Relaxed structures from a DFT study of interstitial Co in BeO (P63mc)

They can include metastable forms and reference structures, such as a clean host or a free molecule. Learned potentials proposed many of the starting structures, and made any amorphous part.

A periodic cell (Be52CoO52, charge -1), relaxed in r2SCAN with forces of up to 0.36 eV/Å left:
105
Lattice="6.7271 6.991 0 -2.6908 9.3213 0 4.0363 2.3303 8.741" pbc="T T T"
Be 1.366 3.898 0.003
Be -0.012 6.175 0.002
Be 5.388 6.243 0.027
Be 2.715 6.276 0.006
Be -1.369 8.524 0.012
Be 1.231 8.533 0.004
Be 5.355 10.703 0.019
Be 0.033 10.88 0.02
Be 2.652 10.942 0.004
Be 1.344 13.242 0.013
Be 4.058 13.169 0.012
Co 4.865 8.345 0.601
O 1.358 3.873 1.664
O 4.036 3.873 1.666
O 5.43 6.104 1.746
O 0.015 6.197 1.663
O 2.697 6.215 1.67
O -1.329 8.518 1.671
O 1.344 8.53 1.652
O 6.809 8.517 1.729
O 0.037 10.865 1.67
O 2.704 10.875 1.651
O 5.403 10.861 1.691
O 4.06 13.161 1.668
Be 2.699 3.095 2.196
Be 1.361 5.424 2.187
Be 4.048 5.424 2.205
Be 0.009 7.749 2.191
O 4.011 8.546 2.188
Be -1.303 10.069 2.205
Be 1.379 10.081 2.194
Be 6.741 10.067 2.207
Be 2.702 12.42 2.194
Be 5.4 12.401 2.184
Be 4.071 14.7 2.216
Be 2.682 7.755 2.257
Be 4.041 10.099 2.255
Be 5.434 7.645 2.355
O 2.694 3.094 3.849
O 1.346 5.413 3.85
O 4.043 5.435 3.849
O 8.102 7.737 3.849
O 0.004 7.763 3.838
O 1.367 10.079 3.843
O 2.696 12.425 3.839
O 5.39 12.426 3.83
O 2.637 7.725 3.927
O 6.733 10.08 3.871
O 4.032 10.15 3.93
O 4.063 14.725 3.87
O 5.442 7.709 3.953
Be 4.034 8.537 4.343
Be 6.718 13.206 4.348
Be 1.346 3.867 4.379
Be 4.052 3.886 4.357
Be 2.697 6.197 4.39
Be 5.407 6.175 4.421
Be 1.342 8.529 4.411
Be 6.761 8.511 4.392
Be 0.018 10.844 4.363
Be 2.688 10.88 4.406
Be 5.373 10.887 4.376
Be 4.047 13.186 4.384
Be 5.393 15.517 4.391
O 4.078 3.898 5.965
O 2.713 6.201 6.017
O 5.401 6.195 6.049
O 4.041 8.538 6.046
O 6.74 8.521 6.016
O 2.667 10.876 6.05
O 5.35 10.897 5.996
O 4.04 13.204 6.029
O 6.695 13.224 5.969
O 5.384 15.533 6.036
O 6.732 17.821 5.978
O 1.34 8.529 6.054
O 8.063 10.866 6.06
Be 2.761 3.069 6.495
Be 6.644 10.053 6.46
Be 5.373 12.434 6.545
Be 8.062 12.497 6.462
Be 4.058 5.424 6.552
Be 2.701 7.75 6.586
Be 5.386 7.755 6.57
Be 8.086 7.77 6.567
Be 1.336 10.083 6.599
Be 4.012 10.089 6.561
Be 2.701 12.424 6.574
Be 4.048 14.754 6.579
Be 6.719 14.762 6.573
O 9.825 9.908 7.978
O 6.454 10.061 8.046
O 7.939 12.611 8.032
O 4.109 5.447 8.178
O 6.75 5.44 8.227
O 2.701 7.713 8.227
O 5.392 7.76 8.221
O 8.07 7.789 8.21
O 3.973 10.071 8.216
O 2.796 12.422 8.224
O 5.384 12.431 8.207
O 6.695 14.798 8.221
O 8.093 17.019 8.238
Be 7.577 11.079 8.262
Be 4.139 3.897 8.7

A periodic cell (Be52CoO52, net moment 1 μB), relaxed in r2SCAN with forces of up to 0.35 eV/Å left:
105
Lattice="6.7271 6.991 0 -2.6908 9.3213 0 4.0363 2.3303 8.741" pbc="T T T"
Be 0.013 6.211 0.014
Be 2.702 6.209 0.022
Be -1.35 8.543 0.027
Be -0.001 10.895 0.02
Be 2.695 10.908 0.009
Be 5.389 10.862 0.004
Be 1.353 13.218 0.004
O 1.392 3.893 1.611
O 4.043 3.896 1.649
O 0.039 6.218 1.629
O 5.374 6.215 1.639
O 4.041 8.508 1.621
O 6.744 8.487 1.596
O 2.68 10.903 1.639
O 4.017 13.232 1.606
O 2.693 6.198 1.666
O -1.339 8.536 1.669
O 1.363 8.556 1.662
O -0.006 10.887 1.667
O 5.406 10.842 1.782
Be 3.919 10.027 2.091
Be 6.895 10.003 2.058
Be 5.388 12.538 2.14
Be 2.722 3.117 2.199
Be 1.349 5.434 2.192
Be 4.038 5.44 2.195
Be 2.686 7.745 2.189
Be 5.385 7.749 2.169
Be 0.024 7.778 2.2
Be -1.324 10.073 2.196
Be 1.339 10.109 2.191
Be 2.695 12.458 2.178
Be 4.027 14.782 2.187
Be 5.468 10.405 3.535
O 3.926 9.935 3.695
O 6.914 9.906 3.665
O 5.358 12.893 3.65
O 2.711 3.123 3.845
O 1.324 5.421 3.839
O 4.024 5.448 3.847
O 2.676 7.725 3.845
O 8.114 7.738 3.839
O 5.375 7.786 3.829
O 1.362 10.126 3.838
O 2.683 12.474 3.819
O 3.984 14.878 3.837
O 0.054 7.835 3.85
Be 1.319 3.869 4.367
Be 4.031 3.896 4.376
Be 2.669 6.195 4.379
Be 5.348 6.256 4.383
Be 4 8.492 4.38
Be 6.777 8.474 4.372
Be 1.37 8.576 4.379
Be 0.019 10.885 4.367
Be 2.72 10.899 4.359
Be 6.748 13.268 4.386
Be 3.965 13.373 4.357
Be 5.407 15.544 4.374
Co 5.049 11.596 4.838
O 4.039 3.893 6.029
O 2.692 6.207 6.037
O 5.37 6.242 6.035
O 4.022 8.54 6.03
O 6.741 8.539 6.012
O 1.368 8.57 6.037
O 9.425 8.554 6.018
O 2.709 10.882 6.029
O 8.056 10.868 6.024
O 5.392 15.55 6.027
O 4.015 13.278 6.064
O 6.772 13.26 6.075
O 5.377 10.807 6.428
Be 2.691 3.112 6.542
Be 4.04 5.444 6.56
Be 2.687 7.759 6.569
Be 5.383 7.791 6.556
Be 8.085 7.774 6.556
Be 1.355 10.118 6.553
Be 6.738 10.071 6.612
Be 2.706 12.443 6.564
Be 8.076 12.428 6.567
Be 4.038 14.801 6.572
Be 6.747 14.795 6.567
Be 4.011 10.062 6.657
Be 5.428 12.492 6.669
O 4.042 5.44 8.228
O 6.737 5.458 8.213
O 2.694 7.747 8.237
O 5.392 7.779 8.198
O 8.076 7.769 8.207
O 9.429 10.093 8.186
O 2.708 12.425 8.21
O 8.085 12.426 8.24
O 6.733 14.781 8.208
O 8.075 17.105 8.202
O 3.999 10.077 8.286
O 6.768 10.071 8.266
O 5.391 12.477 8.28
Be 4.047 3.855 8.708
Be 5.408 6.235 8.718
Be 9.417 8.543 8.731
Be 8.088 10.848 8.737
Be 5.392 10.873 8.734
Be 8.067 15.557 8.727

A periodic cell (Be52CoO52, charge -2, net moment 1 μB), relaxed in HSE06 with forces of up to 0.12 eV/Å left:
105
Lattice="6.7271 6.991 0 -2.6908 9.3213 0 4.0363 2.3303 8.741" pbc="T T T"
Be 2.672 6.236 0.037
Be 1.354 8.55 0.01
Be 4.029 8.579 0.003
Be -0.004 10.896 0
Be 2.691 10.902 0.013
Be 4.049 13.216 0.02
O 4.715 6.6 1.389
O 1.337 3.917 1.63
O 3.999 3.884 1.592
O -0.053 6.217 1.641
O 2.432 6.326 1.581
Co 6.517 6.432 1.599
O 1.369 8.603 1.643
O 6.747 8.635 1.609
O -1.066 8.682 1.573
O 3.962 8.73 1.644
O 5.422 10.846 1.64
O 0.014 10.952 1.647
O 4.121 12.941 1.647
O 2.654 10.913 1.656
Be 2.68 7.775 2.136
Be 2.692 3.17 2.156
Be 1.319 5.476 2.157
Be 0.05 7.779 2.162
Be 5.239 7.877 2.196
Be -1.301 10.137 2.195
Be 1.338 10.129 2.169
Be 6.752 10.115 2.164
Be 4.01 10.186 2.185
Be 5.442 12.352 2.192
Be 2.656 12.468 2.181
Be 4.57 5.314 2.253
Be 3.819 14.189 2.56
O 2.701 3.124 3.824
O 1.339 5.44 3.83
O 0.038 7.755 3.828
O 2.705 7.778 3.82
O 8.092 7.769 3.847
O 1.347 10.101 3.832
O 4.044 10.117 3.846
O 6.745 10.095 3.826
O 4.029 5.441 3.868
O 5.364 7.802 3.85
O 2.704 12.393 3.886
O 5.416 12.381 3.865
O 4.162 14.613 4.071
Be 1.355 3.898 4.347
Be 2.703 6.218 4.322
Be 5.439 6.173 4.274
Be 1.365 8.538 4.345
Be 6.73 8.539 4.347
Be 4.054 3.901 4.361
Be 4.03 8.551 4.369
Be 5.405 10.85 4.38
Be 0.01 10.89 4.358
Be 2.691 10.86 4.38
Be 6.742 13.2 4.372
Be 5.434 15.512 4.378
Be 4.079 13.1 4.499
O 4.054 3.891 5.999
O 2.694 6.222 6.002
O 5.401 6.219 5.997
O 1.353 8.533 5.988
O 4.034 8.548 6.011
O 6.729 8.554 5.991
O 9.425 8.561 5.995
O 2.699 10.864 6.017
O 5.395 10.866 6.024
O 8.07 10.893 5.988
O 6.73 13.209 6.025
O 5.417 15.541 6.027
O 4.055 13.153 6.094
Be 2.696 3.139 6.511
Be 4.054 5.453 6.523
Be 2.695 7.768 6.544
Be 5.388 7.763 6.533
Be 8.07 7.772 6.527
Be 1.349 10.084 6.531
Be 8.084 12.442 6.545
Be 4.048 14.761 6.534
Be 4.045 10.09 6.558
Be 6.742 10.097 6.551
Be 2.686 12.417 6.565
Be 5.405 12.412 6.591
Be 6.742 14.767 6.563
O 8.025 7.756 8.121
O 9.402 10.185 8.105
O 8.087 17.044 8.119
O 6.722 5.445 8.177
O 4.043 5.455 8.168
O 2.7 7.764 8.18
O 5.364 7.768 8.163
O 4.06 10.095 8.18
O 6.737 10.128 8.179
O 5.391 12.439 8.219
O 2.697 12.454 8.175
O 8.07 12.467 8.188
O 6.73 14.769 8.199
Be 4.029 3.886 8.718
Be 5.381 6.234 8.716
Be 4.036 8.549 8.731
Be 9.312 8.627 8.677
Be 2.689 10.895 8.728
Be 9.432 13.212 8.726
Be 5.37 15.564 8.715

A periodic cell (Be52CoO52, charge -3), relaxed in HSE06 with forces of up to 0.17 eV/Å left:
105
Lattice="6.7271 6.991 0 -2.6908 9.3213 0 4.0363 2.3303 8.741" pbc="T T T"
Be 4.033 8.556 0
Be 1.349 3.835 0.064
Be 2.644 6.269 0.113
Be 5.425 6.286 0.06
Be -0.015 10.806 0.062
O -0.023 6.147 1.58
O -1.353 8.498 1.598
O 1.363 8.51 1.6
O 4.032 8.53 1.634
O 6.716 8.553 1.592
O 2.683 10.839 1.629
O 5.361 10.839 1.63
O 4.022 13.147 1.591
O 1.295 3.873 1.718
O 4.041 3.863 1.74
O 2.637 6.204 1.704
O 5.407 6.235 1.675
O 0.004 10.755 1.7
Be 2.703 3.057 2.127
Be 0.033 7.695 2.064
Be -1.376 10.077 2.143
Be 5.365 12.393 2.141
Be 4.015 14.7 2.097
Be 1.317 5.405 2.211
Be 4.019 5.385 2.159
Be 5.387 7.774 2.18
Be 1.35 10.036 2.196
Be 4.018 10.07 2.18
Be 6.71 10.082 2.193
Be 2.651 12.403 2.159
Be 2.689 7.743 2.25
O 0.048 7.58 3.603
O 7.944 7.824 3.696
O 3.972 14.645 3.681
O 2.669 3.034 3.846
O 1.347 5.382 3.84
O 4.012 5.371 3.792
O 2.802 7.679 3.81
O 5.389 7.762 3.799
O 1.382 10.074 3.793
O 4.036 10.064 3.828
O 6.693 10.108 3.824
O 2.689 12.359 3.827
O 5.368 12.383 3.791
Be 5.411 15.307 4.123
Be 4.011 3.817 4.32
Be 2.702 6.2 4.342
Be 5.337 6.182 4.254
Be 4.017 13.145 4.314
Be 6.737 13.158 4.337
Be 1.358 3.835 4.354
Be 4.028 8.484 4.386
Be 6.701 8.55 4.353
Be -0.046 10.683 4.355
Be 2.677 10.811 4.37
Be 5.358 10.858 4.356
Be 0.812 8.701 4.588
Co 5.853 16.174 5.691
O 5.296 6.155 5.833
O 4.043 3.845 5.998
O 2.714 6.159 6.006
O 4.115 8.51 6.028
O 6.666 8.744 5.994
O 2.684 10.843 6.021
O 5.337 10.927 6.003
O 8.081 10.88 6.022
O 6.774 13.134 5.994
O 4.033 13.208 5.968
Be 4.213 14.88 6.015
O 1.557 8.468 6.077
O 9.389 8.587 6.119
Be 4.066 5.403 6.489
Be 2.817 7.712 6.532
Be 4.039 10.047 6.53
Be 6.675 10.207 6.533
Be 2.704 12.414 6.529
Be 8.099 12.414 6.534
Be 5.37 12.478 6.527
Be 6.847 14.722 6.494
Be 2.701 3.12 6.556
Be 5.619 7.596 6.598
Be 1.309 10.017 6.562
Be 7.848 8.121 6.904
O 7.184 6.7 6.983
O 4.043 5.438 8.17
O 2.704 7.724 8.201
O 4.037 10.071 8.19
O 6.71 10.14 8.195
O 9.44 10.157 8.208
O 2.68 12.379 8.186
O 5.37 12.415 8.183
O 8.067 12.426 8.193
O 6.704 14.723 8.173
O 8.059 17.067 8.215
O 5.391 7.75 8.257
Be 5.206 15.537 8.329
O 8.092 8.024 8.454
O 6.636 5.296 8.596
Be 4.056 3.905 8.705
Be 4.038 8.492 8.701
Be 2.682 10.836 8.703
Be 5.38 10.879 8.716
Be 6.699 13.209 8.724
Be 9.421 13.181 8.716
Be 8.036 15.491 8.69

A periodic cell (Be52CoO52, charge +2, net moment 1 μB), relaxed in HSE06:
105
Lattice="6.7271 6.991 0 -2.6908 9.3213 0 4.0363 2.3303 8.741" pbc="T T T"
Be 1.344 3.89 0.011
Be 0.004 6.213 0.004
Be 2.665 6.228 0.009
Be 2.682 10.869 0
Be 5.386 10.859 0.007
Be 4.022 14.656 1.289
O 5.307 6.228 1.563
O -1.303 8.549 1.591
O 3.942 8.607 1.617
O 0.087 10.939 1.622
O 4.04 13.152 1.576
O 1.345 3.875 1.666
O 4.045 3.915 1.651
O -0.007 6.219 1.654
O 2.675 6.229 1.662
O 6.727 8.472 1.692
O 1.319 8.561 1.658
O 2.694 10.901 1.654
O 5.39 10.863 1.662
Be 5.168 7.88 2.096
Be -1.136 10.224 2.123
Be 2.718 3.159 2.196
Be 1.336 5.44 2.192
Be 3.996 5.433 2.2
Be 0.02 7.745 2.207
Be 2.632 7.777 2.193
Be 1.394 10.112 2.196
Be 6.73 10.134 2.219
Be 4.016 10.152 2.195
Be 2.683 12.444 2.191
Be 5.391 12.429 2.19
Co 6.724 6.831 2.807
O 2.7 3.119 3.845
O 1.342 5.445 3.836
O 4.032 5.449 3.847
O 2.682 7.779 3.84
O 5.359 7.771 3.838
O 1.359 10.113 3.849
O 4.035 10.109 3.841
O 6.728 10.112 3.847
O 2.698 12.449 3.838
O 5.374 12.446 3.829
O 0.004 7.777 3.854
O 8.12 7.794 3.857
O 4.036 14.811 4.048
Be 1.354 3.906 4.38
Be 4.041 3.895 4.38
Be 2.674 6.222 4.379
Be 1.353 8.557 4.385
Be 3.993 8.574 4.391
Be 6.73 8.629 4.441
Be 0.053 10.911 4.402
Be 2.699 10.896 4.379
Be 5.373 10.899 4.376
Be 4.039 13.209 4.38
Be 6.727 13.201 4.375
Be 5.302 6.17 4.515
Be 5.457 15.498 4.508
O 4.039 3.899 6.029
O 2.688 6.219 6.023
O 1.35 8.559 6.047
O 4.038 8.555 6.019
O 6.723 8.556 6.032
O 2.686 10.885 6.045
O 5.381 10.886 6.014
O 8.069 10.885 6.022
O 4.039 13.213 6.035
O 6.724 13.214 6.015
O 5.351 6.229 6.095
O 9.431 8.558 6.053
O 5.405 15.553 6.083
Be 2.688 3.139 6.539
Be 2.705 7.762 6.544
Be 1.353 10.102 6.531
Be 4.05 10.105 6.543
Be 8.066 12.444 6.548
Be 2.697 12.453 6.542
Be 4.013 5.44 6.592
Be 5.37 7.784 6.589
Be 8.066 7.782 6.568
Be 6.72 10.12 6.56
Be 5.385 12.435 6.552
Be 6.733 14.748 6.569
Be 4.034 14.767 6.575
O 4.033 5.422 8.242
O 6.728 5.456 8.214
O 2.713 7.746 8.189
O 5.375 7.776 8.225
O 8.045 7.782 8.197
O 4.05 10.098 8.192
O 6.716 10.106 8.202
O 9.402 10.132 8.199
O 5.386 12.429 8.203
O 8.067 12.448 8.199
O 2.703 12.455 8.206
O 6.712 14.744 8.198
O 8.07 17.088 8.331
Be 9.317 8.606 8.642
Be 2.781 10.929 8.647
Be 4.037 3.88 8.707
Be 5.385 10.884 8.738
Be 8.028 10.916 8.696
Be 4.076 13.241 8.701
Be 8.078 15.386 8.662
Be 5.374 15.547 8.737

A periodic cell (Be52CoO52, charge +2, net moment 3 μB), relaxed in HSE06 with forces of up to 0.14 eV/Å left:
105
Lattice="6.7271 6.991 0 -2.6908 9.3213 0 4.0363 2.3303 8.741" pbc="T T T"
Be 1.348 3.896 0.011
Be 0.007 6.216 0.001
Be 2.668 6.233 0.009
Be 2.682 10.869 0.004
Be 5.386 10.864 0.005
Be 1.34 13.22 -0.001
Be 4.036 14.655 1.216
O 5.334 6.241 1.552
O -1.301 8.56 1.551
O 3.96 8.609 1.62
O 0.07 10.938 1.624
O 4.04 13.163 1.571
O 1.35 3.891 1.663
O 4.048 3.921 1.653
O -0.006 6.226 1.652
O 2.683 6.233 1.66
O 6.726 8.531 1.664
O 1.328 8.563 1.656
O 2.689 10.904 1.655
O 5.38 10.88 1.657
Be 5.221 7.916 2.09
Be -1.189 10.247 2.096
Be 2.716 3.162 2.195
Be 1.34 5.448 2.192
Be 4.003 5.442 2.195
Be 0.024 7.753 2.194
Be 2.647 7.78 2.194
Be 1.38 10.115 2.196
Be 6.728 10.147 2.203
Be 4.014 10.155 2.196
Be 2.684 12.448 2.194
Be 5.39 12.438 2.193
Co 6.726 6.713 2.862
O 2.699 3.119 3.843
O 1.341 5.446 3.837
O 4.038 5.452 3.845
O -0.004 7.775 3.848
O 2.681 7.779 3.841
O 5.36 7.785 3.834
O 8.091 7.783 3.839
O 1.347 10.109 3.849
O 4.031 10.113 3.84
O 6.728 10.113 3.842
O 2.695 12.443 3.843
O 5.374 12.44 3.835
O 4.032 14.744 4.149
Be 1.351 3.905 4.377
Be 4.04 3.893 4.38
Be 2.673 6.221 4.377
Be 1.35 8.554 4.381
Be 3.994 8.575 4.385
Be 6.721 8.63 4.437
Be 0.037 10.905 4.389
Be 2.691 10.891 4.376
Be 5.376 10.894 4.375
Be 4.038 13.171 4.429
Be 6.725 13.197 4.376
Be 5.291 6.155 4.547
Be 5.466 15.467 4.539
O 4.036 3.899 6.027
O 2.685 6.219 6.02
O 1.349 8.556 6.044
O 4.036 8.553 6.015
O 6.722 8.554 6.031
O 9.426 8.556 6.044
O 2.683 10.879 6.044
O 5.384 10.883 6.014
O 8.068 10.885 6.019
O 6.725 13.212 6.018
O 5.346 6.235 6.113
O 4.039 13.185 6.074
O 5.411 15.554 6.101
Be 2.686 3.141 6.535
Be 2.706 7.762 6.541
Be 1.349 10.099 6.517
Be 4.053 10.102 6.536
Be 8.067 12.441 6.549
Be 4.008 5.442 6.596
Be 5.368 7.791 6.593
Be 8.065 7.785 6.567
Be 6.721 10.118 6.56
Be 2.688 12.446 6.551
Be 5.391 12.425 6.566
Be 6.737 14.743 6.575
Be 4.033 14.758 6.58
O 4.033 5.438 8.234
O 6.732 5.459 8.217
O 2.715 7.748 8.186
O 5.378 7.781 8.227
O 8.047 7.785 8.196
O 4.057 10.098 8.184
O 6.722 10.109 8.204
O 9.406 10.137 8.194
O 5.388 12.428 8.213
O 2.699 12.461 8.206
O 8.067 12.45 8.201
O 6.713 14.743 8.2
O 8.069 17.089 8.312
Be 9.313 8.617 8.629
Be 2.795 10.937 8.623
Be 4.036 3.902 8.709
Be 5.39 10.884 8.739
Be 8.034 10.918 8.699
Be 4.074 13.244 8.705
Be 8.079 15.374 8.656

A periodic cell (Be52CoO52, charge +2, net moment 3 μB), relaxed in DD-RSH-CAM with forces of up to 0.15 eV/Å left:
105
Lattice="6.7271 6.991 0 -2.6908 9.3213 0 4.0363 2.3303 8.741" pbc="T T T"
Be 1.271 3.928 0.026
Be 5.383 6.241 0.005
Be -1.377 8.527 0.007
Be 1.332 8.484 0.006
Be 4.077 13.239 0.018
Be -0.16 10.786 0.137
Be 2.84 10.779 0.126
Be 1.339 13.381 0.134
O 1.336 3.89 1.632
O -0.014 6.218 1.627
O 2.668 6.225 1.63
O 1.33 8.557 1.623
O 4.02 8.551 1.63
O 6.714 8.554 1.631
O 5.372 10.874 1.634
O 4.015 13.209 1.644
O 4.028 3.909 1.681
O 5.37 6.223 1.654
O -1.373 8.542 1.656
O -0.028 10.863 1.685
O 2.691 10.87 1.668
Be 2.665 3.12 2.207
Be 1.33 5.449 2.172
Be 4.007 5.474 2.195
Be -0.014 7.767 2.16
Be 2.683 7.773 2.168
Be 5.366 7.789 2.164
Be -1.389 10.096 2.202
Be 1.329 10.089 2.203
Be 4.046 10.085 2.2
Be 6.716 10.097 2.175
Be 2.679 12.436 2.2
Be 5.378 12.422 2.16
Be 4.011 14.768 2.195
O 2.673 3.12 3.829
O 1.315 5.442 3.817
O 3.982 5.447 3.804
O 0.006 7.766 3.802
O 2.678 7.776 3.81
O 5.359 7.807 3.793
O 8.057 7.786 3.817
O 1.33 10.104 3.823
O 4.019 10.105 3.822
O 6.72 10.095 3.813
O 2.66 12.425 3.814
O 5.375 12.415 3.8
O 4.008 14.768 3.906
Be 2.644 6.226 4.35
Be 5.258 6.288 4.3
Be 1.36 8.56 4.324
Be 5.376 10.843 4.322
Be 4.016 13.14 4.304
Be 6.707 13.204 4.301
Be 5.426 15.577 4.301
Be 1.324 3.889 4.354
Be 4.012 3.901 4.354
Be 6.711 8.55 4.35
Be 4.011 8.564 4.35
Be -0.011 10.896 4.357
Be 2.67 10.874 4.357
O 5.068 6.393 5.905
O 4.032 12.973 5.942
O 5.583 15.649 5.941
O 4.034 3.916 6.009
O 2.589 6.227 6.008
O 6.719 8.52 6.009
O 1.391 8.568 5.986
O 3.989 8.601 6.008
O 9.43 8.594 6.01
O 5.391 10.805 5.985
O 2.655 10.861 6.011
O 8.049 10.882 6.01
O 6.665 13.223 6.015
Co 3.917 14.825 6.287
Be 5.378 12.291 6.378
Be 6.836 14.812 6.378
Be 2.684 3.135 6.537
Be 3.918 5.475 6.523
Be 2.687 7.78 6.535
Be 5.3 7.845 6.527
Be 8.114 7.831 6.531
Be 1.334 10.114 6.536
Be 3.999 10.102 6.537
Be 6.732 10.069 6.533
Be 2.646 12.373 6.533
Be 8.038 12.42 6.54
Be 5.398 13.965 7.823
O 4.041 5.448 8.187
O 2.667 7.772 8.2
O 5.37 7.764 8.189
O 8.065 7.797 8.204
O 4.021 10.115 8.2
O 6.707 10.108 8.191
O 9.409 10.103 8.195
O 2.655 12.415 8.207
O 8.085 12.413 8.204
O 5.375 12.497 8.189
O 6.66 14.716 8.192
O 8.049 17.076 8.202
O 6.824 5.378 8.3
Be 4 3.891 8.733
Be 4.019 8.55 8.731
Be 6.702 8.566 8.732
Be 8.073 10.853 8.735
Be 9.429 13.209 8.737

A periodic cell (Be52CoO52, charge +1, net moment 2 μB), relaxed in DD-RSH-CAM with forces of up to 0.18 eV/Å left:
105
Lattice="6.7271 6.991 0 -2.6908 9.3213 0 4.0363 2.3303 8.741" pbc="T T T"
Be 1.35 3.873 0.003
Be 2.695 10.873 0.002
Be 5.374 10.873 0.002
Be 1.324 13.167 0.002
Be 4.031 13.176 0.007
Co 6.727 7.242 0.627
O 1.344 3.884 1.65
O 0.004 6.207 1.642
O 2.685 6.211 1.648
O 1.355 8.541 1.644
O 5.385 10.88 1.644
O 4.026 3.874 1.655
O 5.338 6.186 1.675
O -1.303 8.516 1.671
O 4.04 8.548 1.652
O -0.002 10.872 1.66
O 2.692 10.874 1.653
O 4.031 13.196 1.653
O 6.728 8.593 1.99
Be 2.682 3.106 2.187
Be 1.343 5.434 2.181
Be 4.003 5.421 2.199
Be 0.033 7.749 2.2
Be 2.692 7.767 2.183
Be 1.353 10.091 2.183
Be 4.043 10.105 2.183
Be 6.725 10.125 2.232
Be 2.682 12.419 2.184
Be 5.389 12.421 2.182
Be 4.037 14.71 2.22
Be 5.34 7.84 2.312
Be -1.306 10.16 2.315
O 1.346 5.442 3.827
O 0.007 7.759 3.84
O 2.689 7.77 3.83
O 1.351 10.093 3.831
O 4.042 10.096 3.833
O 2.683 12.43 3.85
O 5.381 12.433 3.827
O 4.038 14.758 3.833
O 2.694 3.105 3.857
O 4.028 5.423 3.857
O 5.347 7.758 3.902
O 8.105 7.752 3.908
O 6.724 10.141 3.887
Be 4.032 3.881 4.346
Be 2.697 10.857 4.344
Be 1.33 3.903 4.367
Be 2.673 6.225 4.351
Be 5.385 6.212 4.371
Be 1.345 8.538 4.363
Be 4.018 8.546 4.391
Be 6.723 8.562 4.366
Be 0.017 10.862 4.38
Be 5.382 10.887 4.377
Be 4.052 13.205 4.352
Be 6.729 13.202 4.365
Be 5.394 15.52 4.384
O 2.675 6.238 5.996
O 5.398 6.222 6.006
O 1.339 8.544 6.016
O 4.029 8.538 6.028
O 9.414 8.524 6.016
O 6.724 8.551 6.025
O 2.702 10.848 5.996
O 5.376 10.88 6.025
O 8.053 10.89 6.001
O 4.064 13.205 5.987
O 6.731 13.205 6.018
O 5.38 15.516 6.024
O 4.038 3.891 6.127
Be 4.033 5.571 6.472
Be 8.043 7.74 6.519
Be 1.347 10.083 6.524
Be 4.062 10.075 6.527
Be 6.715 10.101 6.549
Be 9.319 10.054 6.465
Be 2.792 12.376 6.456
Be 8.065 12.438 6.549
Be 4.043 14.748 6.548
Be 2.677 7.782 6.556
Be 5.388 7.777 6.55
Be 5.402 12.427 6.554
Be 6.726 14.751 6.555
Be 4.038 3.972 7.891
O 4.033 5.489 8.123
O 9.329 10.101 8.083
O 2.784 12.422 8.079
O 6.72 5.418 8.201
O 5.381 7.749 8.203
O 8.016 7.719 8.18
O 2.685 7.767 8.208
O 4.092 10.053 8.181
O 6.731 10.092 8.206
O 5.396 12.424 8.21
O 8.074 12.433 8.201
O 6.722 14.755 8.21
O 8.073 17.076 8.189
Be 9.279 8.43 8.668
Be 4.051 8.505 8.74
Be 6.696 8.538 8.74
Be 2.827 10.757 8.672
Be 5.415 10.871 8.74
Be 8.054 10.891 8.737
Be 4.059 13.207 8.74

A periodic cell (Be52CoO52, net moment 1 μB), relaxed in DD-RSH-CAM:
105
Lattice="6.7271 6.991 0 -2.6908 9.3213 0 4.0363 2.3303 8.741" pbc="T T T"
Be 2.693 10.89 -0.001
Be 4.031 13.213 0.005
Co 4.031 15.839 1.337
O 4.904 6.431 1.47
O -0.881 8.753 1.485
O 1.338 3.899 1.643
O 4.037 3.923 1.643
O -0.029 6.223 1.641
O 2.569 6.218 1.641
O 1.448 8.557 1.643
O 4.003 8.649 1.647
O 6.742 8.585 1.633
O 2.688 10.894 1.65
O 5.397 10.873 1.647
O 0.072 10.978 1.651
O 4.031 13.084 1.706
Be 2.702 3.158 2.181
Be 1.297 5.444 2.18
Be 3.919 5.471 2.157
Be 0.109 7.788 2.16
Be 2.706 7.779 2.174
Be 5.242 7.825 2.202
Be 1.376 10.107 2.173
Be 4.029 10.14 2.188
Be 6.736 10.103 2.177
Be -1.185 10.156 2.203
Be 2.65 12.395 2.198
Be 5.406 12.382 2.196
Be 4.033 14.382 2.537
O 2.691 3.119 3.836
O 1.332 5.438 3.836
O 4.027 5.442 3.822
O 0.01 7.761 3.824
O 2.697 7.765 3.832
O 5.366 7.761 3.83
O 8.096 7.761 3.833
O 1.348 10.094 3.832
O 4.037 10.104 3.844
O 6.732 10.089 3.825
O 2.68 12.41 3.856
O 5.39 12.406 3.854
O 4.037 14.64 4.025
Be 6.727 8.535 4.34
Be 1.341 3.888 4.361
Be 4.031 3.892 4.365
Be 2.681 6.217 4.362
Be 5.364 6.207 4.381
Be 1.351 8.542 4.364
Be 4.028 8.544 4.371
Be 0.012 10.883 4.373
Be 2.683 10.86 4.379
Be 5.396 10.858 4.371
Be 6.728 13.203 4.375
Be 5.404 15.523 4.379
Be 4.04 13.11 4.48
O 4.04 3.899 6.003
O 2.687 6.219 6.013
O 5.375 6.216 6.022
O 1.343 8.543 6.013
O 4.032 8.537 6.005
O 6.718 8.544 5.988
O 9.416 8.551 6.015
O 2.692 10.869 6.025
O 5.398 10.87 6.01
O 8.067 10.884 6.001
O 6.726 13.21 6.024
O 5.39 15.53 6.015
O 4.046 13.168 6.071
Be 2.689 3.13 6.519
Be 4.031 5.449 6.546
Be 2.684 7.771 6.549
Be 5.376 7.768 6.542
Be 8.051 7.76 6.512
Be 4.059 10.084 6.521
Be 6.737 10.093 6.54
Be 2.683 12.431 6.548
Be 8.071 12.436 6.546
Be 1.342 10.093 6.559
Be 5.398 12.414 6.575
Be 4.037 14.755 6.55
Be 6.73 14.762 6.558
O 8.001 7.75 8.131
O 4.105 10.076 8.141
O 9.406 10.153 8.143
O 4.033 5.459 8.191
O 6.727 5.45 8.196
O 2.682 7.776 8.204
O 5.362 7.767 8.187
O 6.75 10.099 8.191
O 5.394 12.43 8.215
O 2.706 12.473 8.163
O 8.069 12.453 8.195
O 6.722 14.769 8.211
O 8.067 17.067 8.193
Be 9.228 8.607 8.638
Be 4.038 3.927 8.7
Be 5.379 6.226 8.731
Be 4.03 8.543 8.725
Be 6.684 8.548 8.731
Be 2.876 10.928 8.651
Be 5.426 10.876 8.739
Be 8.069 10.911 8.733
Be 4.056 13.236 8.738
Be 9.416 13.218 8.734
Be 5.372 15.547 8.725
